1. pyrochlore Sn<sub>2</sub>Gd<sub>2</sub>O<sub>7</sub>: r2SCAN heat of formation -2.80 eV/atom
2. AlB2-type TaB<sub>2</sub>, W at infinite dilution: r2SCAN dilute heat of solution of W 0.60 eV, E<sub>sol</sub>(W) at the solubility limit 0.94 eV, volume change per W solute atom -1.1 Å3
3. hexagonal Ni<sub>2</sub>U (P6<sub>3</sub>/mmc): r2SCAN heat of formation -0.23 eV/atom; vs observed: formation enthalpy = -113.7 kJ/mol (295 K, solution calorimetry in liquid aluminium)
4. tetragonal Pt<sub>4</sub>RbSi<sub>4</sub> (I4/m), (1 3 0) facet: r2SCAN E<sub>surf</sub> 0.98 J/m²
5. monoclinic VS<sub>3</sub> (P2<sub>1</sub>/m), scheme: MBD-FI, parts: layers: HSE06 without dispersion (on r²SCAN+rVV10's structures) HSE06 interlayer binding energy without van der Waals correction -2.8 meV/Å²
6. monoclinic ordered Mg<sub>0.125</sub>Zn<sub>0.875</sub>TeO<sub>4</sub> (C2): r²SCANh heat of formation -1.32 eV/atom
7. trigonal U<sub>2</sub>C<sub>2</sub>Se (P-3m1), (01-13) facet: r²SCAN+rVV10 E<sub>surf</sub> 1.51 J/m²
8. trigonal In<sub>4</sub>Sc<sub>2</sub>O<sub>9</sub> (P-3c1): G0W0 from r²SCAN offset of the lowest direct bandgap above the fundamental bandgap in one-shot GW before excitonic corrections 0.13 eV
9. tetragonal NbO<sub>5</sub>As (P4/n): r2SCAN cell volume per atom 12.6 Å³ per atom
10. tetragonal InZn<sub>2</sub>CuSe<sub>4</sub> (I-42m): r²SCAN+rVV10 energy separation to the next conduction band at the CBM 1.75 eV, smallest energy separation to the next band among states near the valence band maximum 0.00 eV, hole effective mass in the lightest direction 0.74 m₀, m<sub>h</sub>* along the heaviest direction 0.90 m₀, energy separation between the VBM and the opposite-spin valence band edge 0.00 eV, energy separation between the highest and second-highest valence bands at the VBM k-point 0.00 eV
11. monoclinic AuPd<sub>3</sub>Mg<sub>2</sub> (P2<sub>1</sub>/m): r²SCAN+rVV10 heat of formation -0.58 eV/atom
12. In2AsP (P-4m2), interstitial Ni: the study of a defect (r²SCAN+rVV10, against HSE06's band edges) defect formation energy for a midgap Fermi level, minimized over the allowed atomic chemical potentials 1.79 eV, ΔE<sub>f</sub> of the interstitial (E<sub>F</sub> at mid-gap, μ of the pure element) 1.28 eV